{"formula": "triclinic Ti₄CoNi₃", "sg": "P1̄, #2", "case": "P1̄ ordering, 38% unlike pairs", "xc": "r2SCAN+rVV10", "near-Fermi-level density of states (DOS, window half-width ≈ 0.4 eV) [states/eV per atom]": 0.716, "E − E(Cm order, 50% unlike pairs) [meV per atom]": -2.253}
{"formula": "tetragonal Fe₂CoNi", "sg": "I4/mmm, #139", "xc": "PBEsol", "orbital moment of the most magnetic element [μ_B]": 0.051}
{"formula": "triclinic Tl₂GeSe₃", "sg": "P1̄, #2", "case": "under biaxial strain of +0.75% in the (001) plane", "xc": "r²SCAN", "distance from Ge to its farthest first-shell neighbor [Å]": 2.419, "strain along the (001) plane normal [%]": -0.526}
{"formula": "trigonal PbSb₂O₆", "sg": "P3̄1m, #162", "case": "+0.75% uniaxial deformation along [11̄00]", "xc": "PBEsol", "frequency of the lowest Γ-point optical mode (negative values denote imaginary frequencies) [cm⁻¹]": 74.78, "one-third of the trace of the high-frequency dielectric tensor": 4.530, "polarization-averaged long-wavelength refractive index": 2.128, "experimental value": "unstrained PbSb2O6 (P-31m): refractive index 2.092 (at 589 nm, in the basal plane, immersion in Cargille liquids)"}
{"formula": "cubic Lu₃SnC", "sg": "Pm3̄m, #221", "xc": "LDA", "volume per atom [Å^3/atom]": 20}
{"formula": "orthorhombic MnAu₅", "sg": "Amm2, #38", "xc": "HSE06", "remark": "not the ground state", "near-Fermi-level density of states (DOS, window half-width ≈ 0.2 eV) [states/eV per atom]": 0.269, "spin polarization near the Fermi level [%]": -6.34, "max. atomic spin moment ms [μ_B]": 4.519}
{"formula": "monoclinic Co₃AuNi₄", "sg": "Cm, #8", "xc": "r²SCAN", "near-Fermi-level density of states (DOS, window half-width ≈ 0.2 eV) [states/eV per atom]": 0.905, "spin polarization near the Fermi level [%]": -70.00, "max. atomic spin moment ms [μ_B]": 2.025}
{"formula": "Mn2Fe3Pd2Ni3", "sg": "P4/mmm", "xc": "HISS", "net magnetization [μB/atom]": 2.0}
{"formula": "tetragonal U₂RuGa₈", "sg": "P4/mmm, #123", "case": "+0.8% uniaxial deformation along [001]", "xc": "PBEsol", "remark": "not the ground state", "volume per atom [Å^3/atom]": 18, "experimental value": "unstrained U2RuGa8 (P4/mmm): volume 18.53 Å³/atom (diffraction)"}
{"formula": "monoclinic Ag₅Se₂Cl", "sg": "C2/m, #12", "case": "under biaxial strain of +2.4% in the (001) plane", "xc": "PBEsol", "remark": "doubtful: it relaxed to a cell whose proportions differ from the given one's by over 8%", "average electron effective mass [m_0]": 0.21}
{"formula": "tetragonal TaPt₇", "sg": "I4/mmm, #139", "xc": "GFN1-xTB (tight binding)", "single-crystal elastic constant C44 [GPa]": 20.34, "Voigt-Reuss-Hill Poisson ratio ν_VRH": 0.434, "aggregate compressional wave velocity VP [km s⁻¹]": 3.512, "polycrystalline transverse sound velocity [km s⁻¹]": 1.200, "Debye characteristic temperature from elastic data [K]": 159.1}
{"formula": "tetragonal Sr₂ZrPt₃Sb₄", "sg": "P4̄m2, #115", "case": "+2.4% (001) biaxial strain, out-of-plane dimension fixed", "xc": "r2SCAN+rVV10", "near-Fermi-level density of states (DOS, window half-width ≈ 0.2 eV) [states/eV per atom]": 0.426}
{"formula": "orthorhombic Al₆N₃P₂As", "sg": "Pmm2, #25", "xc": "PBEsol", "E_form [eV atom⁻¹]": -0.5}
{"formula": "orthorhombic BaPd₃O₄", "sg": "Cmmm, #65", "xc": "PBEsol", "volume per atom [Å^3/atom]": 16}
{"formula": "tetragonal AgAl₃Bi₂Se₂", "sg": "P4̄m2, #115", "case": "under 2 GPa pressure", "xc": "LDA", "calculated energy gap [eV]": 0.0}
{"formula": "rhombohedral Sc₂O₃", "sg": "R3̄c, #167", "xc": "HSE06", "E_form [eV atom⁻¹]": -3.7, "experimental value": "Sc2O3 (Ia-3): formation enthalpy -1908 kJ/mol (298 K, Kubaschewski thermochemical tables)"}
{"formula": "trigonal ordered Hf₀.₅Zr₀.₅SiC₂", "sg": "P3m1, #156", "case": "under biaxial strain of +3% in the (0001) plane", "xc": "PBEsol", "calculated min. direct gap [eV]": 1.045}
{"formula": "tetragonal Cs₂TaOCl₅", "sg": "I4mm, #107", "xc": "evGW0@PBEsol", "calculated energy gap [eV]": 6.1}
{"formula": "rhombohedral Cd₆S₅Te", "sg": "R3, #146", "case": "under 1.5 GPa pressure", "xc": "HSE06", "volumetric change [%]": -2.562}
{"formula": "Cd4Zn2S3Te3", "sg": "Cm", "xc": "HSE06", "a-axis length [Å]": 22.78, "unit cell dimension b [Å]": 4.254, "unit cell dimension c [Å]": 6.926, "density ρ [g/cm³]": 5.243, "⟨dNN⟩ [Å]": 2.545, "∠(a, c) of the conventional cell [degrees]": 90.12}
{"formula": "orthorhombic Ge₇C", "sg": "Pmm2, #25", "xc": "MS0", "remark": "doubtful: the cell isn't fully relaxed", "near-Fermi-level density of states (DOS, window half-width ≈ 0.2 eV) [states/eV per atom]": 0.036}
{"formula": "rhombohedral Pb₃CdTe₄", "sg": "R3̄m, #166", "case": "under biaxial strain of -1.2% in the (0001) plane", "xc": "HSE12+SOC", "calculated min. direct gap [eV]": 0.581}
{"formula": "monoclinic C₁₆H₁₁BrO", "sg": "P2₁/c, #14", "case": "under 1 GPa pressure", "xc": "r2SCAN+D3(BJ)", "volume per atom [Å^3/atom]": 10, "experimental value": "C16H11BrO (P21/c) at ambient pressure: volume 10.64 Å³/atom (153 K, diffraction)"}
{"formula": "orthorhombic CaMn₂O₃", "sg": "Immm, #71", "xc": "PET-OMat-S (machine-learned potential)", "Debye characteristic temperature from elastic data [K]": 550.7}
{"formula": "hexagonal ordered CaZnGe₀.₅Sn₀.₅", "sg": "P6̄m2, #187", "xc": "SG4", "volume per atom [Å^3/atom]": 22}
{"formula": "trigonal RuTi₂O₆", "sg": "P312, #149", "xc": "PBEsol", "volume per atom [Å^3/atom]": 10}
{"formula": "trigonal Pb₃Nb₂TiO₉", "sg": "P3̄m1, #164", "xc": "HISS", "near-Fermi-level density of states (DOS, window half-width ≈ 0.4 eV) [states/eV per atom]": 0.262}
{"formula": "tetragonal Mg₃Au₄Al", "sg": "I4/mmm, #139", "xc": "LDA", "E_form [eV atom⁻¹]": -0.6}
{"formula": "trigonal Au₃Ga₂", "sg": "P3̄m1, #164", "xc": "HSE06", "near-Fermi-level density of states (DOS, window half-width ≈ 0.2 eV) [states/eV per atom]": 0.234}
{"formula": "Pb2Mn2STe3", "sg": "C2/m", "xc": "LDA", "remark": "not the ground state", "max. atomic spin moment ms [μ_B]": 4.489}
{"formula": "ZrPt4Au4", "sg": "I4/mmm", "xc": "LDA", "remark": "doubtful: it includes the strain energy of another functional's geometry", "E_form [eV atom⁻¹]": -0.3}
{"formula": "trigonal Eu₂CuH₆", "sg": "P3̄m1, #164", "xc": "PBEsol", "E_form [eV atom⁻¹]": -0.5}